{"compound": "α-quartz SiO2", "system": "+1% uniaxial strain parallel to [0001]", "method": "HSE06@PBE", "calculated lowest direct bandgap [eV]": 7.944, "expt.": "unstrained SiO2 (P42/mnm): optical gap = 8.75 eV (single crystal, 290 K, optical absorption threshold)"}
{"compound": "RhTi2", "space_group": "I4/mcm, no. 140", "method": "revTPSS", "ΔEf [eV per atom]": -0.40}
{"compound": "Ti3SSe5", "system": "2D sheet", "method": "DFT (PBE)", "ionization potential (IP) [eV]": 6.18}
{"compound": "WTiN", "space_group": "P3m1, no. 156", "method": "DFT (PBEsol)", "wavenumber of the lowest-lying optical phonon at the Brillouin zone centre (negative if imaginary) [cm-1]": 174.5}